Computed values

Task: estimate the MACE-MPA-0 (machine-learned potential) result for CuTlSe2 in P-4m2.
Answer: K_0 42 GPa

In experiments on LaAlO3 (R-3c), the volume is 10.85 Å³/atom (diffraction).
Task: estimate the PBEsol result for rhombohedral lanthanum aluminate.
Answer: average volume per atom 10.8 Å3/atom